* hexagonal Zr<sub>3</sub>PdNiCuAl<sub>3</sub> in P-6: r²SCAN+rVV10 mean atomic volume 16.5 Å^3/atom
* Sr3Sc2TiO9 in P-3m1: r2SCAN mean atomic volume 13.2 Å^3/atom
* Hf4VMoN4 in Cm: HSE06 mean atomic volume 12.6 Å^3/atom
* hexagonal Ti<sub>2</sub>PtPdGa<sub>2</sub> intermetallic in P-6m2: r2SCAN mean atomic volume 15.2 Å^3/atom
* tetragonal ordered In<sub>0.5</sub>Al<sub>0.5</sub>Se in I-42d, at 2 GPa: r2SCAN mean atomic volume 26.0 Å^3/atom
* tetragonal Cs<sub>2</sub>CrClBr<sub>5</sub> in I4mm, biaxial ε<sub>∥</sub> = +1.2%, (001) plane: PBEsol mean atomic volume 31.7 Å^3/atom
* BiInRb$_{2}$I$_{6}$ in R3, no. 146: HSE06 mean atomic volume 49.7 Å^3/atom
* orthorhombic tin monoxide in Cmce: r²SCAN+rVV10 mean atomic volume 17.6 Å^3/atom; vs experiment: SnO (P4/nmm): volume = 18.13 Å³/atom (296 K, diffraction)
* hexagonal Zr<sub>4</sub>AlSiC<sub>2</sub> in P-6m2: r²SCAN-L mean atomic volume 16.8 Å^3/atom
* FeB-type zirconium monogermanide, at 8 GPa: r2SCAN mean atomic volume 17.8 Å^3/atom
* monoclinic Ti<sub>5</sub>Mg<sub>2</sub> intermetallic in C2/m, [010] axis strained uniaxially by +0.75%: MACE-MPA-0 (machine-learned potential) mean atomic volume 18.3 Å^3/atom
* C18H10Cl2O2Te2 in P21/c: r²SCAN+D4 mean atomic volume 12.3 Å^3/atom
* monoclinic C<sub>6</sub>H<sub>10</sub>O<sub>6</sub> in C2, at 2 GPa: r²SCAN+D3(BJ) mean atomic volume 7.9 Å^3/atom; vs experiment: C6H10O6 (C2) at ambient pressure: volume = 9.23 Å³/atom (296 K, diffraction)
* cubic manganese cobalt silicide (Mn<sub>2</sub>CoSi) in F-43m: rSCAN mean atomic volume 12.2 Å^3/atom
* rhombohedral Si<sub>9</sub>C<sub>7</sub> in R3m, at 2 GPa: rev-vdW-DF2 mean atomic volume 11.5 Å^3/atom
* monoclinic TaWMo<sub>3</sub> intermetallic in Cm, biaxial ε<sub>∥</sub> = -2.4%, (001) plane: r2SCAN mean atomic volume 15.8 Å^3/atom
* orthorhombic Fe<sub>3</sub>Al<sub>2</sub> intermetallic in Fdd2, biaxial ε<sub>∥</sub> = -1.6%, (010) plane: PET-OMat-S (machine-learned potential) mean atomic volume 12.2 Å^3/atom
* orthorhombic ScFeAl<sub>2</sub> intermetallic in Cmcm, FM ordering: PBEsol mean atomic volume 15.6 Å^3/atom
* hexagonal niobium nickel germanide (NbNi<sub>3</sub>Ge<sub>2</sub>) in P6<sub>3</sub>/mmc: SOGGA mean atomic volume 12.6 Å^3/atom
* tetragonal UAsSb in P4/nmm: PBEsol mean atomic volume 22.8 Å^3/atom; vs experiment: volume = 24.32 Å³/atom (diffraction)
* monoclinic Li<sub>2</sub>PbGeS<sub>3</sub>Se in Cm: HSE06 mean atomic volume 21.7 Å^3/atom
* magnesium aluminate spinel in Fd-3m, [111] axis strained uniaxially by +0.75%: PBEsol mean atomic volume 9.6 Å^3/atom; vs experiment: unstrained MgAl2O4 (Fd-3m): volume = 9.42 Å³/atom (diffraction)
* rhombohedral ordered MgS<sub>0.2</sub>Se<sub>0.2</sub>Te<sub>0.6</sub> in R3m: PBEsol mean atomic volume 29.5 Å^3/atom
* rhombohedral sodium aluminum sulfide (NaAlS<sub>2</sub>) in R3m: PET-MAD-S 1.6 (machine-learned potential) mean atomic volume 19.7 Å^3/atom